We ran r2SCAN on the point defect F$_{\mathrm{O}}$ (site 1 of 2) in LaFeAl$_2$O$_6$ (lanthanum iron aluminum oxide) (R3) (x_F = 16.7%) (remark: not the ground state) and found that its lattice parameter a is 5.276 Å, its lattice parameter c is 13.16 Å, its ⟨d$_{NN}$⟩ (dopant site, 3-fold coordination) is 2.202 Å and its relative change in mean atomic volume is 2.692 %.

When the Eu-Cu-Ga compound EuCuGa$_3$ (I4mm) is calculated with PBEsol (remark: not the ground state), the lattice parameter a is 4.182 Å and the lattice parameter c is 10.41 Å. When it is measured, a = 4.259, c = 10.69 Å (293 K, diffraction).

We ran r2SCAN on the point defect Pb$_{\mathrm{In}}$ (site 3 of 3) in YIn$_6$GaN$_8$ (yttrium indium gallium nitride) (P$\bar{4}$2m) (substitution level 1/12) and found that its lattice parameter a is 4.988 Å, its lattice parameter c is 9.982 Å, its ⟨d$_{NN}$⟩ (dopant site, 4-fold coordination) is 2.272 Å and its relative change in mean atomic volume is 1.404 %.

We ran PBEsol on the point defect Pt$_{\mathrm{Ni}}$ (site 2 of 3) in W-Ni compound WNi$_7$ (P$\bar{6}$m2) (substitution level 1/21) and found that its lattice parameter a is 5.028 Å, its lattice parameter c is 4.076 Å, its ⟨d$_{NN}$⟩ (dopant site, 12-fold coordination) is 2.553 Å and its relative change in mean atomic volume is 2.145 %.

When In2GeSTe2 (P3m1) is calculated with r2SCAN, the lattice parameter a is 4.160 Å and the lattice parameter c is 10.93 Å.

When the point defect In$_{\mathrm{Sn}}$ (6-fold site) in Sn$_2$GeSi$_3$N$_8$ (R3m) (substitution level 1/4) is calculated with r2SCAN, the lattice parameter a is 5.801 Å, the lattice parameter c is 14.65 Å, the ⟨d$_{NN}$⟩ (dopant site, 6-fold coordination) is 2.144 Å and the relative change in mean atomic volume is 0.367 %.

We ran r2SCAN on the point defect Ni$_{\mathrm{Zn}}$ in Hf-Zn-Ga compound HfZn$_3$Ga$_3$ (R$\bar{3}$m) (x_Ni = 16.7%) and found that its lattice parameter a is 5.484 Å, its lattice parameter c is 14.09 Å, its ⟨d$_{NN}$⟩ (dopant site, 10-fold coordination) is 2.686 Å and its relative change in mean atomic volume is -1.626 %.

When the point defect Cl$_{\mathrm{P}}$ in MgPt$_5$P (magnesium platinum phosphide) (P4/mmm) (substitution level 1/4) is calculated with r2SCAN, the lattice parameter a is 3.928 Å, the lattice parameter c is 7.003 Å, the ⟨d$_{NN}$⟩ (dopant site, 8-fold coordination) is 2.533 Å and the relative change in mean atomic volume is 1.584 %.

When the point defect Si$_{\mathrm{Ga}}$ (next to 1 In and 3 Se) in In$_2$GaTeSe$_2$ (P3m1) (x_Si = 16.7%) is calculated with r2SCAN+D3(BJ), the lattice parameter a is 4.058 Å, the lattice parameter c is 25.24 Å, the ⟨d$_{NN}$⟩ (dopant site, 4-fold coordination) is 2.428 Å and the relative change in mean atomic volume is 0.751 %.

When the point defect Pb$_{\mathrm{Pt}}$ in 1T-PtS$_2$ (P$\bar{3}$m1) (substitution level 1/9) is calculated with r2SCAN+rVV10, the lattice parameter a is 3.575 Å, the lattice parameter c is 5.310 Å, the ⟨d$_{NN}$⟩ (dopant site, 6-fold coordination) is 2.637 Å and the relative change in mean atomic volume is 4.962 %.

We ran r2SCAN on the point defect S$_{\mathrm{Se}}$ (3-fold site) in LaZr$_4$Se$_8$ (lanthanum zirconium selenide) (R$\bar{3}$m) (substitution level 1/16) and found that its lattice parameter a is 7.574 Å, its lattice parameter c is 21.30 Å, its ⟨d$_{NN}$⟩ (dopant site, 3-fold coordination) is 2.568 Å and its relative change in mean atomic volume is -0.203 %.

When the Y-Co-Ag compound Y$_2$CoAg (P4/mmm) is calculated with PBEsol, the lattice parameter a is 3.347 Å, the lattice parameter c is 7.296 Å, the theoretical density is 7.001 g/cm^3, the average nearest-neighbor distance is 2.931 Å and the minimum atomic pair distance r$_{min}$ is 2.869 Å.

When the point defect H$_{\mathrm{O}}$ (6-fold site) in tetragonal SrTiO$_3$ (substitution level 1/24) is calculated with r2SCAN, the lattice parameter a is 5.525 Å, the lattice parameter c is 7.830 Å, the ⟨d$_{NN}$⟩ (dopant site, 2-fold coordination) is 2.049 Å and the relative change in mean atomic volume is 0.309 %.

We ran r2SCAN on the Sc-Hf-Ti compound Sc$_{14}$HfTi (Amm2) and found that its lattice parameter a is 10.26 Å, its b lattice parameter is 6.562 Å and its lattice parameter c is 11.44 Å.

When the point defect S$_{\mathrm{Sb}}$ in Al$_6$P$_5$Sb (C2) (substitution level 1/4) is calculated with r2SCAN, the lattice parameter a is 12.41 Å, the b lattice parameter is 5.544 Å, the lattice parameter c is 7.870 Å, the ⟨d$_{NN}$⟩ (dopant site, 4-fold coordination) is 2.451 Å and the relative change in mean atomic volume is -1.907 %.

When the point defect Y$_{\mathrm{Zr}}$ (site 1 of 4) in Zr$_5$Te$_6$ (zirconium telluride) (P$\bar{3}$m1) (substitution level 1/15) is calculated with r2SCAN, the lattice parameter a is 11.93 Å, the lattice parameter c is 7.104 Å, the ⟨d$_{NN}$⟩ (dopant site, 6-fold coordination) is 3.062 Å and the relative change in mean atomic volume is 1.204 %.

When Bi substituting for Ni in B2 NiMn (Pm-3m) (25% Bi) is calculated with PBEsol (remark: doubtful), the lattice parameter a is 2.992 Å, the ⟨d$_{NN}$⟩ (dopant site, 8-fold coordination) is 2.645 Å and the relative change in mean atomic volume is 13.46 %.

We ran r2SCAN on the Pt-Cu compound Pt$_5$Cu$_4$ (P1) and found that its lattice parameter a is 4.672 Å, its b lattice parameter is 4.672 Å and its lattice parameter c is 5.991 Å.

When V2Ru (P-3m1) is calculated with r2SCAN, the lattice parameter a is 4.210 Å and the lattice parameter c is 5.156 Å.

We ran PBEsol on Pt substituting for Ni in ScRhNi4 (F-43m) (1 in 16) and found that its lattice parameter a is 6.696 Å, its ⟨d$_{NN}$⟩ (dopant site, 6-fold coordination) is 2.439 Å and its relative change in mean atomic volume is 2.083 %.

We ran r2SCAN on the point defect In$_{\mathrm{Ag}}$ (site 2 of 3) in Pd-Ag compound Pd$_3$Ag$_5$ (Cmmm) (substitution level 1/20) and found that its lattice parameter a is 7.809 Å, its b lattice parameter is 8.210 Å, its lattice parameter c is 4.089 Å, its ⟨d$_{NN}$⟩ (dopant site, 12-fold coordination) is 2.854 Å and its relative change in mean atomic volume is 0.526 %.

When Cd$_5$Zn$_2$S$_6$Se (R3m) is calculated with r2SCAN, the lattice parameter a is 4.078 Å and the lattice parameter c is 70.41 Å.

We ran r2SCAN on La$_4$SnSb$_2$ (lanthanum tin antimonide) (I$\bar{4}$2d) and found that its lattice parameter a is 9.762 Å and its lattice parameter c is 9.768 Å.

When the point defect Hf$_{\mathrm{Ti}}$ in Ti-Ni-Al compound TiNiAl$_5$ (R3m) (substitution level 1/4) is calculated with r2SCAN, the lattice parameter a is 2.863 Å, the lattice parameter c is 45.36 Å, the ⟨d$_{NN}$⟩ (dopant site, 12-fold coordination) is 2.870 Å and the relative change in mean atomic volume is 1.460 %.